Formula & Space group & Case & Method & Remark & Result & experiment \\
\hline
SiO2 & P212121 & -1% biaxial strain in the (010) plane & non-SCC DFTB (tight binding) & - & cell volume per atom 13.3 Å3/atom & unstrained SiO2 (P3121): volume 12.58 Å³/atom (diffraction) \\
orthorhombic Sr$_4$In$_2$Zn$_6$Sn$_3$Ge$_5$ & Fmm2 & (001)-plane biaxial strain: +1.5% & r2SCAN+rVV10 & - & density of states N(E) averaged over approximately E$_F$ ± 0.4 eV 0.194 states/eV per atom; elastic strain energy 3.966 meV per atom; mean biaxial stress (tension positive) 1.738 GPa & - \\
monoclinic C$_{26}$H$_{12}$Cl$_4$GaS$_{14}$ & P2$_1$/m & - & TM & doubtful: the average over energy may be far from the value at the Fermi level itself, and can even change the other way & density of states N(E) averaged over approximately E$_F$ ± 0.4 eV 0.055 states/eV per atom & - \\
trigonal CoAg$_4$Cu$_3$ & P3m1 & - & MACE-MPA-0 (machine-learned potential) & without LO-TO splitting & highest optical phonon frequency at Γ 207 cm-1 & - \\
orthorhombic Fe$_3$Co$_3$PdNi$_5$ & Pmm2 & under 8 GPa & SOGGA & - & density of states N(E) averaged over approximately E$_F$ ± 0.4 eV 0.838 states/eV per atom; near-E$_F$ spin polarization -47.67 %; maximum spin magnetic moment on a single atom 2.792 μ_B & - \\
pyrochlore Lu$_2$Ru$_2$O$_7$ & - & - & DFT-r2SCAN & - & power reflection coefficient at 589 nm 22.89 %; refractive index n (λ = 589 nm) 2.821; optical constant k at λ = 589 nm 0.184; refractive index n (λ = 193 nm) 2.035; optical constant k at λ = 193 nm 1.143 & - \\
orthorhombic Ni$_4$SnSi$_3$ & Cmm2 & - & DFT-r2SCAN & without LO-TO splitting & highest optical phonon frequency at Γ 349 cm-1 & - \\
Sc2TeSe & Cm & - & DFT-PBEsol & - & cell volume per atom 22.2 Å3/atom & - \\